DFT results

When ZrCl3 in P63/mcm is calculated with vdW-DF3-opt2, the ΔE<sub>f</sub> is -1.97 eV/atom. Experimentally, ZrCl3 (phase not stated) has a formation enthalpy of -179 kcal/mol (single crystal, 298.15 K).
When calcite-type ferric borate is calculated with r²SCAN+U, the unit-cell parameter a is 4.633 Å and the lattice constant c is 14.535 Å. In the lab, it shows a = 4.628, c = 14.488 Å (calcite type, 298 K, X-ray powder diffraction).
When ferroelectric LN in R3c, rhombohedral is calculated with BLYP, the static dielectric constant κ is 38.4. As measured, LiNbO3 (R3c) has a static permittivity of 28 (single crystal, along polar axis).
We ran r2SCAN on α-ditantalum carbide and found that its cohesive energy (E<sub>c</sub>) is 8.49 eV/atom. Experimentally, Ta2C (hexagonal) has a cohesive energy of 8.58 eV per atom (atomization energy from thermochemical data at 298 K).
When auricupride (AuCu<sub>3</sub>) is calculated with vdW-DF3-opt2, the unit-cell parameter a is 3.753 Å. Experiment gives it a = 3.749 Å (AuCu3 I type (L1_2)).
We ran BLYP on MoBr3 in Pmmn (remark: it relaxed far from the starting structure; in its own antiferromagnetic order) and found that its net spin moment is 0.00 μB/atom.
When AlB2-type terbium diboride is calculated with PBEsol, the ΔE<sub>f</sub> is -0.58 eV/atom.
When niobium triselenide in P2<sub>1</sub>/m, monoclinic is calculated with r²SCAN+D3, the unit-cell parameter a is 10.059 Å, the unit-cell parameter b is 3.489 Å, the lattice constant c is 15.539 Å and the β is 108.12 °.
We ran SCAN on AlO(OH) in Pmn21 and found that its ΔE<sub>f</sub> is -2.52 eV/atom. When AlO(OH) (boehmite, Cmcm) is measured, the formation enthalpy is -987.4 kJ/mol (298 K).
We ran PBEsol on cubic perovskite BZO and found that its cell volume per atom is 14.6 A^3/atom. When it is measured, the volume is 14.73 Å³/atom (diffraction).
When zircon-type yttrium orthophosphate (structure relaxed at the r²SCAN level) is calculated with HSE06, the computed direct band gap is 8.03 eV. In experiments on it, the optical gap is 8.55 eV (powder, 7 K, exciton peak in VUV luminescence excitation spectrum).
When Mo<sub>10</sub>Ag<sub>6</sub>O<sub>33</sub> in P-1, triclinic is calculated with B3LYP (remark: it relaxed far from the starting structure), the unit-cell parameter a is 7.617 Å, the unit-cell parameter b is 8.670 Å, the lattice constant c is 12.142 Å, the unit-cell parameter α is 91.04 °, the β is 75.42 ° and the interaxial angle gamma is 77.79 °.